With GGA-PBE, we obtain for CaTi4S8 (space group R-3m) (-1% uniaxial strain along [11-20]) a mean atomic volume of 21.2 Å³ per atom. Calculations on MgZnO2 (space group Pmn21) (under biaxial strain of +2% in the (001) plane) with GGA-PBEsol yield a unit-cell parameter a of 3.334 Å, a cell length b of 5.719 Å, a unit cell dimension c of 5.048 Å, a crystallographic density D_x of 4.198 g/cm³, an avg. NN distance r_NN of 1.985 Å and a shortest bond length from Zn to its first coordination sphere of 1.987 Å. In experiments on MgZn2 (P63/mmc), the formation enthalpy is -32.7 kJ/mol (298 K, tin solution calorimetry). Calculations on C15 MgZn2 (space group Fd-3m) with GGA-PBE yield a formation enthalpy of -0.12 eV/atom. With PET-OMat-S (machine-learned potential), we obtain for HfNbN2 (space group P-6) a formation enthalpy of -1.36 eV/atom. With GGA-PBEsol, we obtain for Hf3ZrN4 (space group Cmmm) an electronic density of states near the Fermi level (within about 0.2 eV) of 0.296 states/eV per atom. Calculations on Ga8Te3Se3S2 (space group Cm) (under uniaxial strain of +3% in the [010] direction) with PBE+D3(BJ) yield a unit-cell parameter a of 32.82 Å, a cell length b of 3.973 Å, a unit cell dimension c of 6.593 Å, a crystallographic density D_x of 4.865 g/cm³, an avg. NN distance r_NN of 2.476 Å and a shortest bond length from Te to its first coordination sphere of 2.645 Å. With GGA-PBEsol, we obtain for Mo2Se3Te (space group P3m1) a direction-averaged hole mass m_h (harmonic mean) of 1.254 m_e. Calculations on SnSiO4 (space group Pmmm) with PBE+D3(BJ) yield a direction-averaged hole mass m_h (harmonic mean) of 1.763 m_e. Calculations on BaSrNb2O6 (space group Fm-3m) (+1.5% biaxial strain in the (001) plane, other dimensions held) with r²SCAN yield an electronic density of states near the Fermi level (within about 0.2 eV) of 0.265 states/eV per atom, an elastic strain energy of 8.139 meV per atom and an average in-plane stress (σ_xx + σ_yy)/2 (tensile > 0) of 6.217 GPa. With PBEsol+D3, we obtain for Ga2TeSe (space group R3m) (under biaxial strain of -2.25% in the (0001) plane) (remark: without LO-TO splitting) an ω_max(Γ) of 314 1/cm. Measurements on unstrained PtBi2 (Pa-3) find a volume of 25.09 Å³/atom (diffraction). Calculations on PtBi2 (platinum dibismuthide) (space group I4/mmm) (under biaxial strain of -1% in the (001) plane) with optB88-vdW yield a mean atomic volume of 26.5 Å³ per atom. With PET-OMat-S (machine-learned potential), we obtain for SiSn (space group Fm-3m) a mean atomic volume of 22.7 Å³ per atom. Calculations on Ti4CoAl7 (space group Imm2) with MACE-MPA-0 (machine-learned potential) yield a mean atomic volume of 15.3 Å³ per atom. With GGA-PBE, we obtain for Sc4AlN5 (space group R-3m) (remark: doubtful: it includes the strain energy of another functional's geometry) a formation enthalpy of -1.80 eV/atom. Calculations on Co3NiGe2Si2 (space group Pm) (on the lattice of Pt3NiGe2Si2) with GGA-PBE yield a calculated bandgap of 0.00 eV. Calculations on Zn4SO7 (space group F-43m) with PET-MAD-S 1.6 (machine-learned potential) yield a lowest zone-centre optic mode frequency (negative when imaginary) of -46.15 1/cm. Calculations on Li2GeS3 (lithium metathiogermanate) (space group Cc) with PBEsol+D3(BJ) yield a calculated bandgap of 2.42 eV. Calculations on BaHfS3 (space group P3m1) with LDA yield a formation enthalpy of -1.74 eV/atom. With SevenNet-0+D3(BJ) (machine-learned potential), we obtain for LiAlBr4 (lithium tetrabromoaluminate) (space group Cmmm) a mean atomic volume of 24.8 Å³ per atom. Experimentally, unstrained TiO2 (anatase, I41/amd) has an electron mass of 1 m_e (approximate). With r²SCAN, we obtain for anatase TiO2 (space group I41/amd) (+3% biaxial strain in the (100) plane, other dimensions held) a m_e* of 0.68 m_e. Calculations on K4PCl (space group P-6m2) with optB86b-vdW yield a m_e* of 0.18 m_e. Experimentally, SnO2 (P42/mnm) has a volume of 11.91 Å³/atom (diffraction). With GGA-PBE, we obtain for anatase-type tin dioxide (space group I41/amd) a mean atomic volume of 14.8 Å³ per atom. Calculations on NiAs-type SnCu (under uniaxial strain of -4.5% in the [0001] direction) with LDA yield an electronic density of states near the Fermi level (within about 0.2 eV) of 0.297 states/eV per atom, a Fermi-surface average of v_F of 12.25 10⁵ m/s and a σ_uniaxial (tensile > 0) of -9.313 GPa. Calculations on VNbC2 (space group P-6m2) with PET-OMat-S (machine-learned potential) yield a lowest zone-centre optic mode frequency (negative when imaginary) of 185.7 1/cm.